Calculations on ZnSiN2 [R3m] (-0.5% biaxial strain in the (10-10) plane) with rev-vdW-DF2 yield an average volume per atom of 10.6 A^3/atom.
With DFT (PBEsol), we obtain for Fe4Ni5 [I4/mmm] an average volume per atom of 10.8 A^3/atom.
With DFT (PBEsol), we obtain for AlGa₂SbO₇ [Cm] an average volume per atom of 11.9 A^3/atom.
With r2SCAN+rVV10, we obtain for La₂Ni₂O₃N [Fmmm] an average volume per atom of 13.0 A^3/atom.
Calculations on Ag₄CaAs₂ [R3̄m] with r2SCAN+D3(BJ) yield an average volume per atom of 19.3 A^3/atom.
With SCAN, we obtain for B19 WIr ((100) in-plane biaxial strain of -1.5%) an average volume per atom of 14.2 A^3/atom. Measurements on unstrained WIr (Pmma) find a volume of 14.78 Å³/atom (diffraction).
With r2SCAN+D4, we obtain for SrMgAg₂In₂ [C2/m] an average volume per atom of 24.6 A^3/atom.
With DFT (LDA), we obtain for CaF₂ [Fm3̄m] (fluorite (C1) input geometry) an average volume per atom of 12.5 A^3/atom. As measured, it has a volume of 13.58 Å³/atom (diffraction).
Calculations on Zn₄Al [C2/m] with DFT (LDA) yield an average volume per atom of 14.3 A^3/atom.
Calculations on ordered Mg₀.₅Hg₀.₅O [R3̄m] (pressure: 16 GPa) with DFT (PBEsol) yield an average volume per atom of 11.7 A^3/atom.
With hybrid DFT (HSE06), we obtain for LaZr₂Ir₂ [I4/mmm] (pressure: 3 GPa) an average volume per atom of 22.2 A^3/atom.
Calculations on FeSi [Pm-3m] (at 3 GPa) with HSE03 yield an average volume per atom of 9.9 A^3/atom.
Calculations on MgZr₃N [Pmmm] (uniaxially strained by -1.2% along [100]) with PET-OMAD-S (machine-learned potential) yield an average volume per atom of 18.3 A^3/atom.
With hybrid DFT (HSE06), we obtain for Ti₂SiO₆ [P3̄1m] an average volume per atom of 9.1 A^3/atom.
With hybrid DFT (HSE06), we obtain for BiSbGeO₅ [Cm] (uniaxially strained by +1.6% along [001]) an average volume per atom of 14.9 A^3/atom.
Calculations on MgTi₂Au₃ [P4/mmm] with DFT (r2SCAN) yield an average volume per atom of 17.1 A^3/atom.